Simulation summary

| crystal | symmetry | method | remark | bulk modulus B0 [GPa] | experimental value |
|---|---|---|---|---|---|
| monoclinic CrAuO2 | C2/m, no. 12 | r2SCAN | - | 180 | - |
| AuAgGa4 | Pmn21 | PET-OMAD-S (machine-learned potential) | doubtful: it relaxed to a cell whose proportions differ from the given one's by over 8% | 75 | - |
| cubic SiGe7 | P-43m, no. 215 | LDA | - | 76 | - |
| hexagonal ZnMgO2 | P-6m2, no. 187 | PBE | - | 139 | - |
| zinc blende HgS | - | LAK | - | 53 | HgS (cinnabar, P3121): bulk modulus 19.4 GPa (powder, compressibility data) |
| diamond-cubic Ge | Fd-3m | PET-OMAD-S (machine-learned potential) | - | 63 | bulk modulus 75 GPa (diamond, single crystal, adiabatic) |
| B2 NiAl | Pm-3m | AM05 | - | 174 | bulk modulus 158 GPa |
| CsCl-type LiAg | Pm-3m, no. 221 | PBEsol+D3(BJ) | - | 63 | - |